Formula  Space group  Case  Functional  Remark  Calculated energy band gap [eV]  experiment
CrMoP2  P-3m1  3 + 3 superlattice  HSE06  -  0.0  -
Sn4SSe3  Pm  -  r2SCAN+rVV10  -  0.8  Sn4SSe3 (alloy, Pnma): band gap 0.99 eV (77 K)
TiCo2Rh  P4/mmm  -  HSE06  -  0.0  -
Lu4Sb2BiAs  R-3m  1 + 1 superlattice  LDA  -  0.0  -
CuAu-ordered copper indium disulfide  P-4m2  -  BEEF-vdW  -  0.0  CuInS2 (I-42d): band gap 1.53 eV (bulk)
MnCoPtAl  F-43m  -  mBEEF  -  0.0  -
Ti4WRu3  P4/mmm  -  HSE06  -  0.0  -
HfRuSi  P-6m2  -  HSE06  -  0.0  -
K2ZnCdF6  P4/mmm  1/1 superlattice  HSE06@PBE  -  5.0  -
TiWMn  I4mm  -  HSE06  -  0.0  -
NiPtGe4  P21212  2/2 superlattice  PBEsol  -  0.0  -
WC-type tantalum(III) nitride  -  -  rMS-RPBEl  -  0.0  TaN (ε, hexagonal B35): band gap 0 eV (a metal, no gap)
L12 TiPt3  Pm-3m  -  AM05  -  0.0  -
AgAuCu2Co2Sn2  Pmmm  1/1 superlattice  vdW-DF-cx  -  0.0  -
cobalt monosilicide  C2/m  -  HSE06  -  0.0  -
ZrSeHI  -  2D form  LDA  -  1.8  -
LaPdGa2Si  Imm2  -  SCAN  -  0.0  -
MnIr2Co  P4/mmm  -  HSE06  -  0.0  -
BaLiCuO2  P-4m2  2/2 superlattice  Hartree-Fock  doubtful: differences from other cells or methods may come from unequal k-meshes, smearings or other settings  10.6  -
IrAl5  P4/mmm  -  r²SCAN  -  0.0  -
ZrTiGe2O8  I-4m2  1/1 superlattice  HSE06  -  4.5  -
NiAs-type titanium monosulphide  -  -  WC  -  0.0  -
Ca2Sn4Se3S3  P2/m  1/1 superlattice  DD-r2SCANH  -  0.9  -
Cs2NiRhS4  P2/m  1 + 1 superlattice  r2SCAN+rVV10  -  0.0  -